Calculated properties

| Compound | Symmetry | System | Method | Remark | Result | measured |
|---|---|---|---|---|---|---|
| Y2Se3 | Fddd, orthorhombic | - | HSE | - | computed E_gap 2.16 eV | - |
| TiPdGe | P-62m | +3.6% biaxial strain in the (0001) plane | HSE | - | volume per atom 15.7 A^3/atom | unstrained TiPdGe (P-62m): volume 15.52 Å³/atom (293 K, diffraction) |
| Hf4Co | I4/m | at 6 GPa | r²SCAN | - | volume per atom 18.5 A^3/atom | - |
| Sn3S4Se2 | Cm, monoclinic | - | r2SCAN+D3(BJ) | doubtful | electron effective mass 0.39 m₀ | - |